At the DFT (PBE) level, Co2ZrSi2 (I4/mmm) ((110)-plane biaxial strain: -3%) shows a V/N of 13.0 Å³/atom.

At the GFN1-xTB (tight binding) level, NbW2MoS8 (P3m1) shows a V/N of 17.0 Å³/atom.

At the r2SCAN+rVV10 level, Al3B4N7 (Cm) (at 6 GPa) shows a V/N of 9.6 Å³/atom.

According to rigid-ion Morse (force field), CaTiO3 (Amm2) (remark: doubtful) has a V/N of 11.4 Å³/atom. Measurements on CaTiO3 (Pnma) find a volume of 11.17 Å³/atom (diffraction).